Computed values

compound & symmetry & functional & atomic volume [Å³ per atom] & measured \\
\hline
In6PtGe2O9 & Fm-3m, no. 225 & DFT-r2SCAN & 14.3 & volume 14.14 Å³/atom (293 K, diffraction) \\
Ba2InGa2As4 & C2/m & r2SCAN+rVV10 & 26.2 & - \\
CsBrF & I4/mmm, no. 139 & r2SCAN+rVV10 & 29.8 & - \\
NbTaCrO6 & P42nm, no. 102 & r2SCAN+U & 11.2 & - \\
Cu3MgCa3 & Cmcm, no. 63 & DFT-r2SCAN & 23.2 & - \\
IrVZr & Amm2, no. 38 & DFT-r2SCAN & 16.6 & - \\
Y2RhAl3 & P63/mmc & DFT-r2SCAN & 19.2 & - \\
Cr2W5V5 & C2/m, no. 12 & DFT-r2SCAN & 14.1 & - \\
GaRuY2 & P4/mmm, no. 123 & DFT-r2SCAN & 21.1 & - \\
Ag12Pd5Sr2 & R-3m, no. 166 & DFT-r2SCAN & 19.1 & - \\
Si & Cm, no. 8 & DFT-r2SCAN & 21.4 & Si (Fd-3m): volume 20.02 Å³/atom (diffraction) \\
InAu2MgSr & I-4m2, no. 119 & DFT-r2SCAN & 24.1 & - \\